Simulation summary

NaLi<sub>3</sub>Cu<sub>4</sub>S<sub>4</sub> [C2/m] / hybrid DFT (HSE06) / formation energy: -0.82 eV/atom
Ti4TaWAl6 [C2/m] / DFT-PBEsol / bulk modulus: 139 GPa
CdMgPtSb [F-43m] / PET-OMAD-S (machine-learned potential) (remark: doubtful: the cell is unstable against strain in DFT) / elastic constant C11: 65.81 GPa / elastic constant C12: 100.6 GPa / elastic constant C44: -55.02 GPa
AgGaP<sub>2</sub>Se<sub>4</sub>S<sub>2</sub> [C2] / rVV10 / bulk modulus: 30 GPa
Sr<sub>6</sub>Ca<sub>2</sub>N<sub>4</sub>Se [R3m], -0.8% biaxial strain in the (0001) plane / r2SCAN+D4 / calculated smallest direct gap: 0.493 eV
MgZnO<sub>2</sub> [P4/mmm], at 5 GPa / DFT (r2SCAN) / mean lattice thermal conductivity at 300 K: 27.20 W/(m K) / lattice thermal conductivity across the c axis at 300 K: 27.78 W/(m K) / lattice thermal conductivity along the c axis at 300 K: 26.06 W/(m K) / mean lattice thermal conductivity at 300 K with a single isotope of each element: 28.20 W/(m K)
Zn<sub>3</sub>S<sub>2</sub>Te [Imm2] / DFT (r2SCAN) (remark: doubtful) / hole mass (harmonic mean over directions): 0.510 m_e
ScInW<sub>2</sub>N<sub>6</sub> [Pm], -3% biaxial strain in the (100) plane / DFT (r2SCAN) / energy relative to the unstrained cell: 17.98 meV/atom / mean in-plane stress, positive in tension: -6.756 GPa
InAl3N3As [R3m], +1.5% biaxial strain in the (0001) plane / MACE-MPA-0 (machine-learned potential) / lowest optical phonon at the zone centre (negative if imaginary): 72.37 cm⁻¹
HfPdSi [P-6m2] / DFT-PBEsol / volume: 16.0 Å³/atom; vs measured: HfPdSi (Pnma): volume = 16.05 Å³/atom (diffraction)
Cu<sub>2</sub>CdSiSSe<sub>3</sub> [Cm], +1.6% uniaxial strain along [100], other dimensions held / PBE0 (remark: without LO-TO splitting) / highest zone-center phonon frequency: 470 cm-1
Cu<sub>2</sub>HgGeS<sub>2</sub>Te<sub>2</sub> [C2], -1% biaxial strain in the (010) plane / DFT (r2SCAN) (remark: without LO-TO splitting) / highest zone-center phonon frequency: 339 cm-1